Computed values

Q: What does EDIP (force field) give for 3C-SiC in F-43m (+2.4% uniaxial strain along [001], other dimensions held)?
A: The energy relative to the unstrained cell is 7.182 meV/atom and the uniaxial stress, positive in tension is 9.099 GPa.

Task: estimate the DFT-PBE result for rutile tin(IV) oxide in P4$_2$/mnm.
Answer: elastic constant C44 84.90 GPa, Poisson's ratio (Hill average) 0.291, longitudinal speed of sound in a polycrystal 6.567 km/s, transverse speed of sound in a polycrystal 3.568 km/s and elastic Debye temperature 509.4 K
When it is measured, the C44 is 103.1 GPa (cassiterite (rutile structure), 298 K), the Poisson's ratio is 0.29 (298 K), the longitudinal speed of sound is 7.02 km/s (rutile), the transverse speed of sound is 3.4 km/s (cassiterite, mean value for mineral) and the Debye temperature is 570 K.

Q: What does DFT (LDA) give for rhombohedral GeSb$_2$Se$_2$Te$_2$ in R$\bar{3}$m?
A: The volume is 26 Å³ per atom.

Q: What does DFT (LDA) give for cubic iron monoxide in Fm$\bar{3}$m?
A: The density of states within about 0.2 eV of the Fermi level is 0.826 states/eV per atom, the mean Fermi velocity is 2.818 10⁵ m/s, the spin polarisation near the Fermi level is -60.29 % and the largest spin moment on one atom is 3.516 μB.
Experiment gives FeO (Fm-3m) an ordered moment of 4.03 μB (for Fe, for the composition Fe₀.₉₉O, at 8 K, by neutron diffraction, on a powder).